Simulation summary

With GGA-PBEsol, we obtain for tetragonal Nb$_2$Pt (space group P4/nmm) a lowest zone-center optical phonon frequency (negative if imaginary) of 72.25 cm-1. Calculations on trigonal NbMo$_2$SiC$_4$ (space group P3m1) with SevenNet-l3i5 (machine-learned potential) (remark: doubtful: it relaxed to a cell whose proportions differ from the given one's by over 8%) yield an elastic stiffness c44 of 50.06 GPa, an isotropic Poisson ratio (VRH) of 0.411, an aggregate compressional wave velocity V$_P$ of 7.092 km s⁻¹, a transverse acoustic velocity v$_T$ in polycrystalline form of 2.757 km s⁻¹ and a Θ$_D$ (elastic) of 402.0 K. With GGA-PBEsol, we obtain for Mn2IrIn (space group F-43m) (remark: not the ground state) a largest atomic spin magnetic moment of 3.584 μ_B. Calculations on tetragonal LuOsSi$_3$ (space group I4mm) with HSEsol+SOC (remark: without LO-TO splitting) yield an ω$_{max}$(Γ) of 459 cm-1. Calculations on ScYAl2N4 (space group P2/m) with PBEsol on HSE06 bands with spin–orbit coupling yield an orientation-averaged electron mobility at 300 K of 356.2 cm2/V·s and a 300 K hole mobility μ$_p$, avg. over crystal directions of 239.2 cm2/V·s. Calculations on La6As2SbBi3 (space group C2/m) with GGA-PBEsol yield a bulk modulus B of 59 GPa. With M06-SX, we obtain for trigonal Be$_3$Mg$_5$S$_6$Se$_2$ (space group P3m1) a calculated E$_{gap}$ of 3.74 eV. With PET-MAD-S 1.6 (machine-learned potential), we obtain for monoclinic Ba$_2$LaTaO$_6$ (space group C2/m) a lowest zone-center optical phonon frequency (negative if imaginary) of 50.93 cm-1. With HISS, we obtain for 1T-VSe$_2$ (space group P$\bar{3}$m1) (+3% shear strain between [1-100] and [11-20]) a calculated E$_{gap}$ of 0.00 eV. With SG4, we obtain for CaSn2Se3 (space group Immm) (remark: doubtful: it includes the strain energy of another functional's geometry) a heat of formation of -0.94 eV per atom. Calculations on triclinic NaAlSnTeSe$_3$ (space group P1) (at 2 GPa) with HSE12 yield a calculated E$_{gap}$ of 2.93 eV. When Zn2SiO4 (R-3) is measured, the static permittivity is 6.6 (polycrystal, millimetre-wave dielectric measurement). With r²SCAN+D3(BJ)-ATM, we obtain for Zn$_2$SiO$_4$-II a total (electronic + ionic) dielectric constant of 9.0. With optB86b-vdW, we obtain for BaCoCu2O4 (space group P4/mmm) a calculated E$_{gap}$ of 0.00 eV. With r²SCAN+D3(BJ), we obtain for monoclinic CdGa$_2$Se$_2$Te$_2$ (space group C2) a mean high-frequency relative permittivity of 7.686 and a direction-averaged n(0) of 2.772. With r²SCAN, we obtain for In4AlBi5 (space group I-4) a density of 6.839 g/cm^3, an average nearest-neighbor distance of 2.842 Å, a lattice parameter a of 10.55 Å, a lattice parameter c of 6.677 Å and an average distance between Bi and its 4 nearest neighbours of 2.892 Å. With GGA-PBEsol, we obtain for tetragonal CaPdRuGe$_2$ (space group I$\bar{4}$m2) an elastic stiffness c33 of 172.8 GPa, an elastic stiffness c44 of 54.43 GPa, an isotropic Poisson ratio (VRH) of 0.277, an aggregate compressional wave velocity V$_P$ of 5.114 km s⁻¹, a transverse acoustic velocity v$_T$ in polycrystalline form of 2.841 km s⁻¹ and a Θ$_D$ (elastic) of 360.7 K. Calculations on orthorhombic Al$_2$PAs (space group Pmn2$_1$) with GGA-PBEsol yield a calculated E$_{gap}$ of 1.26 eV. Calculations on orthorhombic Mn$_4$GaAl (space group Cmmm) (-2.4% biaxial strain in the (001) plane) with GGA-PBEsol (remark: without LO-TO splitting) yield an ω$_{max}$(Γ) of 403 cm-1. With HSE06, we obtain for orthorhombic VGa (space group Cmcm) a density of states within about 0.2 eV of the Fermi energy of 0.234 states/eV per atom and an average v$_F$ of 4.405 10⁵ m/s. With SevenNet-0 (machine-learned potential), we obtain for trigonal GeSn$_2$ (space group P3m1) (+4.5% uniaxial strain along [0001]) a lowest zone-center optical phonon frequency (negative if imaginary) of 18.77 cm-1. Experiment gives Ni2As2O7 (P1) at ambient pressure a volume of 11.44 Å³/atom (295 K, diffraction). Calculations on monoclinic Ni$_2$As$_2$O$_7$ (space group C2/m) (at 15 GPa) with mBEEF yield an average volume per atom of 10.6 Å^3/atom. Calculations on TiMo7 (space group P4/mmm) (-3% biaxial strain in the (001) plane) with EAM (force field) yield a lowest zone-center optical phonon frequency (negative if imaginary) of 158.6 cm-1. With DD-PBE0, we obtain for spinel CdAl$_2$O$_4$ (+4.5% shear strain between [110] and [001]) a calculated smallest valence-to-conduction band gap at the same k-point of 5.401 eV. Calculations on tetragonal TaZnPtNi (space group I$\bar{4}$m2) with PET-OMat-S (machine-learned potential) yield an elastic stiffness c11 of 208.5 GPa, an elastic stiffness c12 of 213.9 GPa, an elastic stiffness c13 of 169.3 GPa, an elastic stiffness c33 of 275.4 GPa and an elastic stiffness c44 of 66.21 GPa.